Simulation summary

crystal & symmetry & system & theory & result & experiment \\
\hline
MnCu$_4$Sn & #216 & - & DFT (r2SCAN) & maximum local magnetic moment 4.25 μB; volume magnetization μ$_{0M}$ 0.00 T; abs((N_↑ − N_↓)/(N_↑ + N_↓)) at E$_F$ 0.00 %; energy of the lowest non-ferromagnetic order relative to the ferromagnetic state -53 meV per magnetic atom & ordered moment 4.7 μB (for Mn, at 22 K, by neutron diffraction) \\
CaYAlHfO6 & P-1 & - & DFT (r2SCAN) & mass density 6.26 g/cc; decomposition energy ΔE$_d$ (compound minus competing phases) 40 meV atom⁻¹; atomization energy per atom 6.93 eV/atom & - \\
dinickel orthosilicate olivine & - & - & DFT (r2SCAN) & volume per atom 10 Å3/atom & volume 10.10 Å³/atom (298 K, diffraction) \\
BaGaSbO & P63mc & - & r2SCAN+rVV10 & mass density 5.58 g/cc; decomposition energy ΔE$_d$ (compound minus competing phases) -57 meV atom⁻¹; atomization energy per atom 4.41 eV/atom & - \\
GaNaTe₂ & I4/mcm & - & r2SCAN+rVV10 & B$_0$ 27 GPa & - \\
NaLuPt$_6$Ag$_2$B$_2$ & #38 & - & DFT (r2SCAN) & E$_f$ -0.5 eV/atom & - \\
GaZr$_4$Sn$_3$Te$_4$ & #111 & - & DFT (r2SCAN) & magnetic moment per atom 0.0 Bohr magnetons per atom & - \\
Fe$_{15}$Pd$_{44}$P & #83 & - & DFT (r2SCAN) & calculated bandgap energy 0.0 eV & - \\
AgAl$_4$O$_7$ & #12 & - & DFT (PBEsol) & calculated bandgap energy 0.5 eV & - \\
BiAlTe$_3$ & #11 & - & r2SCAN+rVV10 & E$_f$ -0.4 eV/atom & - \\
KPtGa$_4$Ge$_2$ & #25 & - & r2SCAN+rVV10 & mass density 6.99 g/cc; decomposition energy ΔE$_d$ (compound minus competing phases) 57 meV atom⁻¹; atomization energy per atom 3.72 eV/atom; DOS at the Fermi level 0.36 per eV per atom & - \\
K2 O8 Rb1 Tm1 V2 & P$\bar{3}$m1 & - & the free ion's multiplets & free-ion μ$_{eff}$ of the f ion at 300 K 7.6 μB & - \\
Mg$_{12}$Zn$_3$InSe$_{16}$(01$\bar{1}$2) slab & #160 & - & DFT (r2SCAN) & surface energy per unit area 0.5 J/m² & - \\
Mg7Hg7ZnTcSe8S8 & Pm & - & r2SCAN+rVV10 & E$_f$ -0.8 eV/atom & - \\
Ba$_2$In$_2$Te$_3$ & #199 & - & r2SCAN+rVV10 & mass density 5.21 g/cc; decomposition energy ΔE$_d$ (compound minus competing phases) 144 meV atom⁻¹; atomization energy per atom 3.64 eV/atom & - \\
Sc$_3$Cu$_4$Au & #123 & - & DFT (r2SCAN) & mass density 7.60 g/cc; decomposition energy ΔE$_d$ (compound minus competing phases) 22 meV atom⁻¹; atomization energy per atom 4.26 eV/atom; DOS at the Fermi level 0.48 per eV per atom & - \\
BaTaO$_3$(310) slab & #221 & - & r2SCAN+rVV10 & surface energy per unit area 1.5 J/m² & - \\
ThGeO & #141 & - & DFT (r2SCAN) & B$_0$ 127 GPa & - \\
Pd4BeI & I4/mmm & (001) surface & RPBE & RPBE adsorption energy of H 0.00 eV & - \\
Hf$_3$Tl$_2$CN & #11 & - & DFT (r2SCAN) & mass density 13.29 g/cc; atomization energy per atom 5.97 eV/atom; DOS at the Fermi level 0.267 per eV per atom & - \\
Al$_3$SbTe$_6$ & #163 & - & hybrid DFT (HSE06) & calculated bandgap energy 2.3 eV & - \\
MgPt$_3$B$_2$ & #180 & - & DFT (r2SCAN) & mass density 13.43 g/cc; decomposition energy ΔE$_d$ (compound minus competing phases) 85 meV atom⁻¹; atomization energy per atom 5.61 eV/atom; DOS at the Fermi level 0.13 per eV per atom & - \\
CuZnAlTe$_3$ & #8 & - & r2SCAN+rVV10 & E$_f$ -0.4 eV/atom & - \\
VSbO5 & P21/c & - & r2SCAN+rVV10 & mass density 5.57 g/cc; decomposition energy ΔE$_d$ (compound minus competing phases) 31 meV atom⁻¹; atomization energy per atom 5.12 eV/atom & - \\